## Sr2CuO3 (space group Immm)
HSE12 results
remark: doubtful: the cells may be in different spin or electronic states, so their differences needn't come from the stated change
calculated energy band gap: 0.00 eV
lab value: band gap = 1.5 eV (single-chain cuprate)

## tetragonal scheelite BVO
TM results
ΔHf: -2.05 eV/atom

## LiCl2 (space group No. 2), Vac_Cl^{×} center (1-fold site), 24-atom supercell
GW (G0W0 from HSE06) results
calculated energy separation between the highest filled and lowest empty states: 4.667 eV

## (11-20)-oriented CuAl3 surface (space group No. 166), film 4.2 angstroms in thickness
r²SCAN results
workfunction: 4.41 eV

## MgZnCdS2Se (space group No. 9)
r²SCAN results
energy at which optical absorption first reaches 10 per micrometre: 3.891 eV
589 nm reflectivity: 17.58 %
n(589 nm): 2.444
Im(ñ) at 589 nm: 0.000
n(193 nm): 2.398
Im(ñ) at 193 nm: 1.504

## ZrAg5 (space group P4/mmm)
r²SCAN results
unit cell dimension a: 2.971 Å
c-axis length: 12.28 Å
calculated density: 9.658 g/cm³
average nearest-neighbor distance: 2.896 Å
smallest interatomic separation: 2.875 Å

## (001)-oriented tetragonal yttrium dicarbide surface, film 9.2 angstroms in thickness
r²SCAN+rVV10 results
specific surface energy: 1.36 J/m2

## YScPt2 (space group Fm-3m)
GGA-PBEsol results
wavenumber of the lowest-lying optical phonon at the Brillouin zone centre (negative if imaginary): 48.52 1/cm

## USeO5 (space group No. 11), two-dimensional structure, number of layers: 2
r²SCAN+D3(BJ) results
ionisation energy: 7.33 eV

## Fe4Rh5Cu (space group No. 123)
GGA-PBEsol results
remark: without LO-TO splitting
top zone-centre optical mode: 260 1/cm

## Fe5CoNi4 (space group P4/m), (101) surface, 8.9 Å film
r²SCAN results
magnetization M: 1.96 Bohr magnetons per atom

## ZrS2I2, Se_I center in a sheet, substitution level 1/12
r²SCAN+D3(BJ) results
E_vac − E_CBM: 5.54 eV